Calculated properties

Q: What does HSE06 hybrid DFT give for Heusler MnCo2Ge (+1.6% (001) biaxial strain, out-of-plane dimension fixed)?
A: The net magnetic moment μ is 1.4 Bohr magnetons per atom.
As measured, unstrained MnCo2Ge (Heusler, Fm-3m) has a saturation moment per atom of 1.23 μB.

Q: What does HSE06 hybrid DFT give for CsCl-type cobalt monosilicide in Pm-3m?
A: The net magnetic moment μ is 0.5 Bohr magnetons per atom.

Task: estimate the LDA+U result for orthorhombic C2 Cu1 K2 O6 in Fdd2 (pressure: 9 GPa).
Answer: net magnetic moment μ 0.1 Bohr magnetons per atom

Task: estimate the HSE06 hybrid DFT result for monoclinic Cu2 Ni1 O2 in C2/c (magnetic ordering: 90° spiral).
Answer: net magnetic moment μ 0.0 Bohr magnetons per atom

Task: estimate the mTASK result for tetragonal Fe1 Pd4 Zn1 in P4/mmm ([110], [001] shear strain component = +3.6%) (remark: not the ground state).
Answer: net magnetic moment μ 0.0 Bohr magnetons per atom

Task: estimate the r2SCAN meta-GGA result for tetragonal Ni1 Pd4 in I4/mmm.
Answer: net magnetic moment μ 0.4 Bohr magnetons per atom

Task: estimate the DFT (PBEsol) result for cubic Co1 V1 in Pm-3m (uniaxial strain ε = +1% along [110]).
Answer: net magnetic moment μ 0.9 Bohr magnetons per atom

Q: What does r2SCAN+D3(BJ) give for monoclinic Ca1 Cl5 Ti1 in C2/c?
A: The net magnetic moment μ is 0.1 Bohr magnetons per atom.

Q: What does r2SCAN meta-GGA give for tetragonal Co7 Ir1 Ti8 in I4/mmm (pressure: 12 GPa)?
A: The net magnetic moment μ is 0.4 Bohr magnetons per atom.

Q: What does DFT (PBEsol) give for triclinic CuV2O6 (copper metavanadate) in P-1 (-2.4% (001) biaxial strain, out-of-plane dimension fixed)?
A: The net magnetic moment μ is 0.1 Bohr magnetons per atom.

Task: estimate the HSE06 hybrid DFT result for Cr3PtAu4 in P2/m (+2.4% uniaxial strain along [100], other dimensions held).
Answer: net magnetic moment μ 0.0 Bohr magnetons per atom

Q: What does CAM-B3LYP give for tetragonal Ge4 Mn1 S5 in I4 (opposite spins on successive (001) layers)?
A: The net magnetic moment μ is 0.0 Bohr magnetons per atom.

Q: What does r2SCAN meta-GGA give for monoclinic Mn1 Pd4 Pt1 in C2/m?
A: The net magnetic moment μ is 0.0 Bohr magnetons per atom.

Task: estimate the DFT (PBEsol) result for tetragonal Ag1 Fe1 O4 in I-4.
Answer: net magnetic moment μ 0.2 Bohr magnetons per atom

Task: estimate the r2SCAN meta-GGA result for tetragonal F5 Fe1 K2 in P4/mmm.
Answer: net magnetic moment μ 0.0 Bohr magnetons per atom

Q: What does HSEsol give for tetragonal Fe5 Sc4 Zr1 in P4/mmm (pressure: 4 GPa) (remark: doubtful)?
A: The net magnetic moment μ is 0.9 Bohr magnetons per atom.

Task: estimate the HSE06 hybrid DFT result for YbMn2Pb2 in I4/mmm (remark: not the ground state; 4f moments left out).
Answer: net magnetic moment μ 1.6 Bohr magnetons per atom

Q: What does r2SCAN meta-GGA give for orthorhombic F2 Fe1 Mn1 O2 in Pmc21?
A: The net magnetic moment μ is 0.2 Bohr magnetons per atom.

Q: What does r2SCAN meta-GGA give for orthorhombic Co1 Ru3 in Pmm2?
A: The net magnetic moment μ is 0.3 Bohr magnetons per atom.

Q: What does HSE12s give for rhombohedral Cl6 Na2 Os1 in R-3?
A: The net magnetic moment μ is 0.2 Bohr magnetons per atom.

Task: estimate the DFT (PBEsol) result for monoclinic C3 Si2 V1 in Cm.
Answer: net magnetic moment μ 0.1 Bohr magnetons per atom

Q: What does r2SCAN-L give for rhombohedral Cr1 F6 Mn1 in R-3?
A: The net magnetic moment μ is 0.9 Bohr magnetons per atom.

Task: estimate the BLYP+SOC result for AlB2-type chromium diboride (+2% (0001) biaxial strain, out-of-plane dimension fixed).
Answer: net magnetic moment μ 0.4 Bohr magnetons per atom

Q: What does HISS give for hexagonal Co1 Ni3 in P63/mmc ((0001) in-plane biaxial strain of -1.2%) (remark: doubtful: the run may have ended in a false, metastable or unconverged electronic or spin state)?
A: The net magnetic moment μ is 1.1 Bohr magnetons per atom.
When unstrained Co1 Ni3 (alloy, Fm-3m) is measured, the saturation moment per atom is 0.9625 μB (magnetic induction).

Q: What does HLE17 give for tetragonal Mn1 Pd8 in I4/mmm ((110) in-plane biaxial strain of -1.5%)?
A: The net magnetic moment μ is 0.7 Bohr magnetons per atom.

Task: estimate the r2SCAN meta-GGA result for tetragonal Al3 Co1 Cu8 Ti4 in P4/mmm (pressure: 16 GPa).
Answer: net magnetic moment μ 0.3 Bohr magnetons per atom

Q: What does WC give for tetragonal Mn2 Ni1 Zn3 in P4/mmm?
A: The net magnetic moment μ is 0.9 Bohr magnetons per atom.

Task: estimate the HISS result for tetragonal Co4 Pt1 Si5 in P4/m.
Answer: net magnetic moment μ 0.3 Bohr magnetons per atom

Task: estimate the r2SCAN meta-GGA result for cubic Mn1 Mo1 Ru1 Zn1 in F-43m (in the MoMnFeZn lattice).
Answer: net magnetic moment μ 0.8 Bohr magnetons per atom

Task: estimate the HSEsol result for orthorhombic Ag1 Fe1 Se4 Sn1 in Imma.
Answer: net magnetic moment μ 0.1 Bohr magnetons per atom

Q: What does DFT (PBEsol) give for trigonal Ir1 La1 O6 Sb1 in P312 ((0001) in-plane biaxial strain of -3%)?
A: The net magnetic moment μ is 0.1 Bohr magnetons per atom.

Task: estimate the DFT-LDA result for orthorhombic Co3 Pt1 in Imm2.
Answer: net magnetic moment μ 1.3 Bohr magnetons per atom